We ran r2SCAN-L on pyrite-type OsS2 (Pa-3) and found that its cell volume per atom is 15 Å3/atom. Experimentally, it has a volume of 14.79 Å³/atom (diffraction).

When ScF3 (Pm-3m) is calculated with vdW-DF-cx, the compression modulus is 93 GPa. In experiments on ScF3 (Pm-3m), the bulk modulus is 60 GPa (powder, high-pressure diffraction in silicone oil).

When Ni3V2O8 (Cmce) is calculated with HSE06+D3 (remark: D3 may have made this false), the E_form is -2.0 eV per atom.

When Lu5Ge3 (P63/mcm) is calculated with HSE06 hybrid DFT, the E_form is -0.9 eV per atom. Experimentally, Lu5Ge3 (P63/mcm) has a formation enthalpy of -745 kJ/mol (give or take 0.023, at 298 K).